DFT results

In the lab, AgBiP2Se6 (R-3) shows a band gap of 1.4 eV (powder, 295 K, diffuse reflectance). According to HSE06, AgBiP2Se6 (R-3, No. 148) has a calculated energy gap of 2.1 eV.